InAl₁₁O₁₇ (P6₃/mmc); r²SCAN; V/N: 10.7 Å^3/atom
perovskite LaZrO₂N; r²SCAN; V/N: 14.1 Å^3/atom
NaSrP (F4̄3m); r²SCAN; V/N: 29.1 Å^3/atom
TlAuTe2 (P4/mbm); HSE; V/N: 33.5 Å^3/atom
BaMg₃HgTe₅ (P2₁3); r2SCAN+rVV10; V/N: 34.8 Å^3/atom
Ba₁₅LaAcSn₁₅O₄₈ (P1); B3LYP; V/N: 14.9 Å^3/atom
YSc₄N₅ (R3̄m); r²SCAN; V/N: 12.0 Å^3/atom
Ni₄IrN (Cmmm); r²SCAN; V/N: 10.8 Å^3/atom
K₃Dy(AsO₄)₂ (P3̄m1); HSE; V/N: 16.2 Å^3/atom
Hf₆OsSb₂ (P6̄2m); GGA-PBEsol; V/N: 20.6 Å^3/atom
K₂W₇N₁₂ (P3̄1m); r²SCAN; V/N: 12.3 Å^3/atom
1T-manganese dioxide; r2SCANh; V/N: 11.0 Å^3/atom; vs expt.: MnO2 (P42/mnm): volume = 9.25 Å³/atom (diffraction)
Ti₃Pt₂C₂ (R3̄m); r²SCAN; V/N: 12.6 Å^3/atom
Sc₃Ge₆SbTe₁₂ (P1̄); r2SCAN+rVV10; V/N: 29.0 Å^3/atom
AgBe₂AlTe₄ (I4̄2m); r2SCAN+rVV10; V/N: 26.2 Å^3/atom
Hf2Ti2C3As (P63/mmc); r²SCAN; V/N: 12.9 Å^3/atom
Pb₂₁CoV₇O₃₂(PO₄)₆ (R3); r2SCAN+rVV10; V/N: 14.2 Å^3/atom
Zr4InC2 (P63/mmc); r²SCAN; V/N: 17.9 Å^3/atom
CsPt₂Sb (Pmmn); r2SCAN+rVV10; V/N: 29.1 Å^3/atom
thulium aluminum garnet (Pm); r²SCAN; V/N: 9.7 Å^3/atom
Ca₃TiO₅ (P4/mmm); r²SCAN; V/N: 13.1 Å^3/atom
CuGa₂O₂(AsO₄) (C2/c); HSE; V/N: 19.7 Å^3/atom
CsRbLa₂Th₂Ti₂O₁₂ (P4̄); r²SCAN; V/N: 14.9 Å^3/atom
CoRhSi (Pnma); r²SCAN; V/N: 12.0 Å^3/atom
In₁₇RuWMo₂O₃₆ (P1); r²SCAN; V/N: 12.2 Å^3/atom
Nb3W2Si3C (P63/mcm); r²SCAN; V/N: 14.0 Å^3/atom
SrNd₃Al₂O₇N (Amm2); r²SCAN; V/N: 12.3 Å^3/atom
Nb₄Pt₄In₃Ga (Pmm2); r2SCAN+rVV10; V/N: 17.1 Å^3/atom
Ba₇Ca₈ZnO₁₆ (Pmn2₁); r2SCAN0; V/N: 17.3 Å^3/atom
Na2ZnNiO4 (P2/c); r²SCAN; V/N: 10.0 Å^3/atom
KTa₇Mo₂C₉ (P4/mmm); r²SCAN; V/N: 12.2 Å^3/atom
InSnF₇ (P2₁); r2SCAN+rVV10; V/N: 13.1 Å^3/atom